Computed values

r²SCAN+U predicts that FeMoO4Cl (P4/nmm, tetragonal) has a volume of 17.0 Å³/atom. In experiments on it, the volume is 16.24 Å³/atom (diffraction). r²SCAN+D4 predicts that SbAsCl5F3 (P-1, triclinic) has a volume of 24.4 Å³/atom. r²SCAN predicts that Li11N4 (Pm, monoclinic) has a volume of 8.9 Å³/atom. r²SCAN+rVV10 predicts that bismuth tetroxide (BiO2) (C2/c, monoclinic) has a volume of 14.0 Å³/atom. When it is measured, the volume is 13.98 Å³/atom (diffraction). r²SCAN+rVV10 predicts that Y2GeIBr (P3m1, trigonal) has a volume of 30.7 Å³/atom. r²SCAN+rVV10 gives PdTeBr (C2/m, monoclinic) a volume of 29.2 Å³/atom. r²SCAN predicts that Rb2MgBeF6 (Fm-3m, cubic) has a volume of 12.0 Å³/atom. r²SCAN+U predicts that CrVO(PO4) (C2/c, monoclinic) has a volume of 11.0 Å³/atom. PBE predicts that LaNi3Al5 (P4mm, tetragonal) has a volume of 16.0 Å³/atom. PBE gives RbSnBi (P63mc) (no spin) a volume of 42.5 Å³/atom. PBE0 predicts that potassium tetrafluoroiodate(III) (KIF4) (C2/m, monoclinic) has a volume of 20.8 Å³/atom. r²SCAN+rVV10 gives RbCu2Br3 (Cmcm, orthorhombic) a volume of 27.1 Å³/atom. r²SCAN predicts that YMn2H6 (F-43m, cubic) has a volume of 8.2 Å³/atom. PBE gives BeB5P3 (R3m, rhombohedral) a volume of 10.3 Å³/atom. r²SCAN gives KLi2P2 (I4/mmm, tetragonal) a volume of 19.5 Å³/atom. r²SCAN gives YAsP4 (P21/m, monoclinic) a volume of 21.1 Å³/atom. PBE predicts that Os3Rh (Pm-3m, cubic) has a volume of 14.2 Å³/atom. r²SCAN predicts that Ta2Mn3Fe (P63/mmc) has a volume of 13.6 Å³/atom. r²SCAN gives ThPb (I41/amd, tetragonal) a volume of 30.8 Å³/atom. Experiment gives ThPb (I41/amd) a volume of 29.15 Å³/atom (diffraction). r²SCAN+rVV10 gives Mn2ZrSe4 (Cmmm, orthorhombic) a volume of 22.4 Å³/atom. r²SCAN gives Ta4GaC3 (P3m1, trigonal) a volume of 12.7 Å³/atom. optB86b-vdW predicts that NbI2Br3 (P63/mmc) has a volume of 40.7 Å³/atom. PBE gives GdBe2 (Fd-3m, cubic) a volume of 15.1 Å³/atom. r²SCAN gives cubic rubidium hexafluorotitanate(IV) a volume of 17.5 Å³/atom. r²SCAN+rVV10 predicts that zinc hydroxide fluoride (Zn(OH)F) (Pmn21, orthorhombic) has a volume of 8.9 Å³/atom. In experiments on Zn(OH)F (Pnma), the volume is 9.38 Å³/atom (diffraction). r²SCAN gives Si2O3Br2 (P-4, tetragonal) a volume of 28.9 Å³/atom. r²SCAN gives Y2Pt2In (Cmmm, orthorhombic) (spin-unpolarized) a volume of 22.8 Å³/atom. r²SCAN predicts that Sc2Mg4Ga3 (Amm2, orthorhombic) has a volume of 19.9 Å³/atom. PBE gives NdTl (P4/mmm, tetragonal) a volume of 29.7 Å³/atom. In experiments on NdTl (Pm-3m), the volume is 28.49 Å³/atom (diffraction). r²SCANh predicts that BaCu2Se2 (I4/mmm, tetragonal) has a volume of 21.6 Å³/atom. In the lab, it shows a volume of 21.52 Å³/atom (diffraction). HSE06 gives BeCr12GeO21 (R3, rhombohedral) a volume of 9.5 Å³/atom. r²SCAN gives Cs4BSe2I3 (C2/m) a volume of 44.2 Å³/atom.